Computed values

[DFT-PBEsol] ordered GaSe0.5S0.5, neutral V(Ga) defect (next to 1 Ga and 3 Se) in a sheet, 36 atoms per supercell: calculated widest band gap in the vicinity of the Fermi level = 1.438 eV, calculated highest occupied to lowest unoccupied eigenvalue gap = 0.043 eV
[DFT (r2SCAN)] ordered Mg0.2Cd0.2Zn0.6Se in Imm2, neutral V(Se) defect (site 2 of 5), 30 atoms per supercell: calculated widest band gap in the vicinity of the Fermi level = 1.795 eV, calculated highest occupied to lowest unoccupied eigenvalue gap = 1.795 eV
[DFT-PBEsol] rock-salt lithium bromide, S(Br) defect, 1/16 substitution: calculated widest band gap in the vicinity of the Fermi level = 4.716 eV, calculated highest occupied to lowest unoccupied eigenvalue gap = 0.000 eV; vs measured: undoped LiBr (NaCl structure, Fm-3m): band gap = 7.95 eV
[GFN1-xTB (tight binding)] ordered Ge0.7Si0.3 in Cm, neutral V(Si) defect (site 3 of 3), 30 atoms per supercell: calculated widest band gap in the vicinity of the Fermi level = 0.235 eV, calculated highest occupied to lowest unoccupied eigenvalue gap = 0.000 eV
[DFT-PBE] ordered Ga0.5Al1.5O3 in R3, neutral V(Al) defect (site 3 of 3), 40 atoms per supercell: calculated widest band gap in the vicinity of the Fermi level = 4.346 eV, calculated highest occupied to lowest unoccupied eigenvalue gap = 0.000 eV; vs measured: Ga0.5Al1.5O3 (alloy, R-3c): band gap = 7.88 eV (film, XPS energy-loss onset)
[DFT-PBEsol] ScSi2NbO8 in I-4m2: calculated widest band gap in the vicinity of the Fermi level = 2.803 eV, calculated highest occupied to lowest unoccupied eigenvalue gap = 2.803 eV
[hybrid DFT (HSE06)] β-LaSc3B4O12 in R32, Ge(B) defect (site 1 of 2), 25% Ge substitution: calculated widest band gap in the vicinity of the Fermi level = 2.735 eV, calculated highest occupied to lowest unoccupied eigenvalue gap = 2.060 eV, total spin moment per cell = 1 μB, largest local spin magnetic moment μ_spin = 0.350 μB
[B3LYP] Ge3Si3N8 in Pm, neutral Si-on-Ge antisite (site 1 of 3), 28-atom cell: calculated widest band gap in the vicinity of the Fermi level = 5.380 eV, calculated highest occupied to lowest unoccupied eigenvalue gap = 5.380 eV
[HSE06@PBE] ordered Na0.5Li0.5NbO3 in R3, neutral V(O) defect (4-fold site), 40 atoms per supercell: calculated widest band gap in the vicinity of the Fermi level = 4.067 eV, calculated highest occupied to lowest unoccupied eigenvalue gap = 0.618 eV
[HSE06@PBE] yttrium oxide chloride in P4/nmm, with -1.5% equibiaxial strain applied parallel to (001): calculated widest band gap in the vicinity of the Fermi level = 6.469 eV, calculated highest occupied to lowest unoccupied eigenvalue gap = 6.469 eV
[PBEsol0] beta-trigermanium tetranitride in P6_3/m: calculated widest band gap in the vicinity of the Fermi level = 4.076 eV, calculated highest occupied to lowest unoccupied eigenvalue gap = 4.076 eV
[HSE06@PBE] Mg4SnSi3N8 in C2, neutral Sn-on-Mg antisite (site 1 of 3), 32-atom cell: calculated widest band gap in the vicinity of the Fermi level = 2.099 eV, calculated highest occupied to lowest unoccupied eigenvalue gap = 1.665 eV